HSE06 hybrid DFT predicts that rutile MgF2 [P42/mnm] (at 10 GPa) has a theoretical energy gap of 10.10 eV. When MgF2 (P42/mnm) at ambient pressure is measured, the band gap is 12.4 eV (reflectance). DFT (PBEsol) gives B2 RbI ((001) biaxial strain, ε_∥ = +2%, ε_⊥ = 0) (remark: without LO-TO splitting) a highest optical phonon frequency at Γ of 55 cm^-1. In experiments on RbI (Fm-3m), the highest zone-centre phonon is 76 cm⁻¹ (film, far-infrared transmission).